Computed values

1. tetragonal zircon bismuth orthovanadate [I4$_1$/amd]: r²SCAN atomic volume 14.3 Å3/atom; vs measured: volume 14.63 Å³/atom (diffraction)
2. Na$_3$Ba$_2$CaP$_2$Sb [Amm2]: AM05 CBM effective mass 0.35 mₑ
3. HfZrV$_2$Si$_2$ [I4mm]: vdW-DF-cx electronic DOS in a window of about ±0.2 eV centered on the Fermi energy 0.559 states/eV per atom
4. S (sulphur) [Cmcm], at 2 gigapascals: HSE06+D3 longest center-to-vertex distance in the S coordination polyhedron 1.858 Å, volume change -14.37 %
5. Ir$_2$InSn [P4/mmm]: LDA lowest Γ-point phonon frequency excluding acoustic modes (imaginary reported as negative) 70.42 1/cm
6. YAgSn$_2$S$_4$ [P2/m], under uniaxial strain of +2% in the [001] direction: PBEsol (remark: doubtful) average high-frequency dielectric constant 13.83, long-wavelength index of refraction (isotropic average) 3.719
7. Hg$_2$Zn$_4$S$_3$Se$_3$ [P3m1], under uniaxial strain of -1% in the [0001] direction: Stillinger-Weber (force field) strain energy 0.637 meV/atom, uniaxial stress (tension positive) -0.880 GPa
8. InAl$_2$GaTeSe$_3$ [Cm]: r2SCAN+D3(BJ) m$_h$* (harmonic average over directions) 0.403 mₑ, maximum phonon frequency at Γ (simulation cell) 374.6 1/cm, formation energy referenced to the Cm phases of InGa$_3$TeSe$_3$ and InAl$_3$TeSe$_3$ -15.41 meV/atom
9. Zr$_2$Si$_2$TeSe [P4mm]: r²SCAN electronic DOS in a window of about ±0.4 eV centered on the Fermi energy 0.180 states/eV per atom
10. TiNb$_4$ [Fmmm]: HSE06 electronic DOS in a window of about ±0.4 eV centered on the Fermi energy 1.148 states/eV per atom
11. LuClI$_2$ [P2$_1$/m]: HSE06+D3(BJ) calculated band-gap energy 3.46 eV
12. HfVSe$_2$Te$_2$ [P$\bar{6}$m2]: BEEF-vdW E$_f$ -0.56 eV per atom
13. Al$_2$B$_3$N$_5$ [R3m], (0001) biaxial strain, ε = -0.75%: PBEsol (remark: doubtful) c-axis component of the lattice thermal conductivity tensor at 300 K 45.10 W/m·K
14. La3AgN3 [P4/mmm]: vdW-DF electronic DOS in a window of about ±0.2 eV centered on the Fermi energy 0.422 states/eV per atom
15. TaSi$_2$C$_3$ [P3m1], under uniaxial strain of -1% in the [0001] direction: PBEsol electronic DOS in a window of about ±0.2 eV centered on the Fermi energy 0.390 states/eV per atom, strain energy 1.410 meV/atom, uniaxial stress (tension positive) -4.005 GPa
16. ordered Ga$_{0.5}$Al$_{0.5}$N [Pmn2$_1$], (001) biaxial strain, ε = -4.5%: rMGGAC (remark: doubtful: the run may have ended in a false, metastable or unconverged electronic or spin state) calculated smallest valence-to-conduction band gap at the same k-point 3.858 eV
17. ordered NbS$_{0.75}$Se$_{1.25}$ [P3m1]: GFN1-xTB (tight binding) (remark: doubtful: it relaxed to a cell whose proportions differ from the given one's by over 8%; without LO-TO splitting) highest phonon wavenumber at q = 0 (without LO–TO splitting) 323 1/cm
18. Cd$_2$Hg$_4$Se$_5$S [Cm]: HSEsol calculated band-gap energy 0.40 eV
19. YCuPb$_5$ [P4/mmm]: r²SCAN theoretical density 10.27 g/cm³, avg. NN distance r$_{NN}$ 3.042 Å, a 4.761 Å, length of lattice vector c 8.480 Å, mean first-shell distance at the Pb site 3.357 Å
20. KNbSe$_3$ [R$\bar{3}$]: PBEsol (remark: doubtful) low-frequency dielectric constant 15.8
21. Hf$_4$CB$_3$ [Pm$\bar{3}$m]: PBEsol E$_f$ -0.56 eV per atom
22. Sr2IrH5 [I4mm], +1.2% uniaxial strain along [001]: DD-RSH-CAM calculated smallest valence-to-conduction band gap at the same k-point 1.648 eV
23. CuAlF$_6$ [R$\bar{3}$]: SevenNet-0 (machine-learned potential) atomic volume 12.4 Å3/atom
24. YAlO$_3$ (yttrium orthoaluminate) [R$\bar{3}$c]: PBEsol+U atomic volume 10.0 Å3/atom; vs measured: YAlO3 (P63/mmc): volume 12.34 Å³/atom (diffraction)
25. MgAlInSe4 [Imma]: r²SCAN (remark: doubtful) m$_h$* (harmonic average over directions) 0.694 mₑ
26. BaNbAuAs$_2$ [I$\bar{4}$m2]: HSE06 (remark: doubtful: it includes the strain energy of another functional's geometry) E$_f$ -0.67 eV per atom
27. WMo$_2$Cr [P4/mmm]: SCAN calculated band-gap energy 0.00 eV
28. 6H-silicon carbide [P6$_3$mc], at 7.5 gigapascals: DD-RSH-CAM calculated band-gap energy 3.14 eV; vs measured: SiC (6H, P63mc) at ambient pressure: band gap 2.86 eV (298 K, indirect)
29. Ra$_3$SrSe$_4$ [Cmmm]: LDA (remark: doubtful) CBM effective mass 0.41 mₑ
30. AgZnAsO$_4$ [I$\bar{4}$], (001) biaxial strain, ε = +1.5%: PBEsol lowest Γ-point phonon frequency excluding acoustic modes (imaginary reported as negative) 46.98 1/cm, average high-frequency dielectric constant 3.969, long-wavelength index of refraction (isotropic average) 1.992, birefringence (n$_e$ − n$_o$) -0.096
31. InGaS2 [Pmn21]: r²SCAN a 3.796 Å, b-axis length 10.14 Å, length of lattice vector c 4.761 Å, theoretical density 4.508 g/cm³, avg. NN distance r$_{NN}$ 2.426 Å, shortest S–X distance (X in the first shell) 2.325 Å
32. BaSrZn [P4/mmm]: LDA atomic volume 35.8 Å3/atom